DFT results

We ran LDA on Ni3Fe5 (Cmmm) (remark: doubtful) and found that its ΔHf is -0.01 eV per atom.
When ZnMn2Te3 (P-3m1) (uniaxial [0001] strain of -0.5%) is calculated with PBE, the net magnetization is 1.38 μ_B/atom.
We ran PBE on Nb2WTiO8 (Pm) (+1.6% biaxial strain in the (001) plane) and found that its average volume per atom is 11.7 Å3/atom.
When Mg2SSe (P3m1) is calculated with PBEsol, the ΔHf is -1.31 eV per atom.
We ran MACE-MPA-0 (machine-learned potential) on B6NP3Sb2 (P3m1) and found that its lowest zone-center optical phonon frequency (negative if imaginary) is -162.9 cm-1.
We ran vdW-DF-C09 on Ge2SbGaTe5 (P3m1) and found that its average volume per atom is 28.4 Å3/atom.
We ran GFN1-xTB (tight binding) on InN (P-6m2) (remark: doubtful: the cell is unstable against strain in DFT) and found that its incompressibility is 107 GPa. In the lab, InN (wurtzite, P63mc) shows a bulk modulus of 125.5 GPa (X-ray diffraction).
When HfZnO3 (R3c) is calculated with PW91, the conduction-band effective mass is 0.40 m_e.
When Fe7Cr5Y (Imm2) ((001) biaxial strain, ε∥ = +2%, ε⊥ = 0) is calculated with PBEsol (remark: doubtful), the total energy per atom referenced to zero strain is 12.81 meV per atom.
We ran PBEsol on scheelite strontium tungstate (I41/a) ((001) biaxial strain, ε = -3%) and found that its reciprocal of the direction-averaged inverse hole effective mass is 2.197 m_e, its total energy per atom referenced to zero strain is 13.83 meV per atom and its average in-plane normal stress (+ tensile, − compressive) is -5.107 GPa.
We ran PBEsol on MnTe (P63/mmc) (at 4 GPa) and found that its average volume per atom is 19.5 Å3/atom. Experiment gives MnTe (P63/mmc) at ambient pressure a volume of 25.25 Å³/atom (diffraction).
When Ni3PtSi4 (Pm) ((001) biaxial strain, ε = +0.5%) is calculated with PBEsol, the a-axis length is 5.256 Å, the lattice constant b is 3.425 Å, the c-axis length is 5.657 Å, the volumetric mass density is 7.883 g/cm3, the average nearest-neighbor distance ⟨dNN⟩ is 2.305 Å and the shortest bond length from Ni to its first coordination sphere is 2.245 Å.
We ran rev-vdW-DF2 on AlIn4As5 (R3m) and found that its average volume per atom is 28.3 Å3/atom.
When Re3B (Cmcm) (at 12 GPa) is calculated with WC, the density of states within about 0.2 eV of the Fermi energy is 0.543 states/eV per atom.
When Al2NP (P3m1) is calculated with PBE, the lowest zone-center optical phonon frequency (negative if imaginary) is 147.9 cm-1.
We ran PET-MAD-S 1.6 (machine-learned potential) on PbCdCs2Br6 (Fm-3m) and found that its lowest zone-center optical phonon frequency (negative if imaginary) is -35.25 cm-1.